Ag2I3 (space group No. 167) (under an applied pressure of 4 GPa) was studied in GFN1-xTB (tight binding), where its density of states N(E) averaged over approximately E_F ± 0.2 eV equals 0.794 states/eV per atom.
Within HSE06 hybrid DFT, Al5P2As2Sb (space group Imm2) is found to have a calculated bandgap energy of 1.66 eV.
Within r2SCAN meta-GGA, Li4CrVO6 (space group No. 15) is found to have a highest spin moment of any atom of 2.770 μB.
TiRuO4 (space group P-421m) (-1% uniaxial strain along [001]) was studied in r2SCAN meta-GGA, where its density of states N(E) averaged over approximately E_F ± 0.4 eV equals 0.466 states/eV per atom.
Within PET-OMAD-S (machine-learned potential), Hf2MoN3 (space group No. 164) (remark: without LO-TO splitting) is found to have a maximum zone-center phonon frequency (no LO-TO splitting) of 585 1/cm.
scheelite zirconium orthogermanate was studied in DFT (PBEsol), where its calculated E_g^dir equals 4.017 eV.
Within PBEsol+U, SnSiO4 (space group No. 216) (remark: doubtful) is found to have an orientationally averaged effective hole mass (harmonic average) of 2.493 m_0.
Within r2SCAN meta-GGA, RuNiSi4 (space group No. 166) (under an applied pressure of 2.5 GPa) is found to have a density of states N(E) averaged over approximately E_F ± 0.2 eV of 0.315 states/eV per atom.
Experimentally, GaN (P63mc) has a volume of 11.52 Å³/atom (diffraction). Within GFN1-xTB (tight binding), β-gallium mononitride is found to have a volume of 12.9 Å³ per atom.
In experiments on unstrained WP2 (C2/m), the volume is 14.60 Å³/atom (diffraction). WP2 (space group C2/m) (-1.5% uniaxial strain along [100]) was studied in DFT (PBEsol), where its volume equals 14.3 Å³ per atom.
A sheet of CoBr2 was studied in WC, where its density of states N(E) averaged over approximately E_F ± 0.2 eV equals 1.669 states/eV per atom, its near-E_F spin polarization equals -83.96 % and its highest spin moment of any atom equals 2.385 μB.
TaCo2 (space group No. 227) was studied in WC, where its magnetic moment equals 0.00 μB/atom.
Within PET-OMat-S+D3(BJ) (machine-learned potential), In4Se3S (space group P3m1) is found to have a volume of 28.7 Å³ per atom.
Ir11Ni (space group No. 187) ([1-100] axis strained uniaxially by -1.2%) was studied in GFN1-xTB (tight binding), where its strain-induced change in total energy equals 1.968 meV per atom and its uniaxial stress (tension positive) equals -3.176 GPa.
Within rigid-ion Morse (force field), cubic perovskite calcium zirconium trioxide (under an applied pressure of 1.5 GPa) (remark: without LO-TO splitting) is found to have a maximum zone-center phonon frequency (no LO-TO splitting) of 943 1/cm.
Within rev-vdW-DF2, LuScN2 (space group P4/mmm) is found to have a volume of 12.3 Å³ per atom.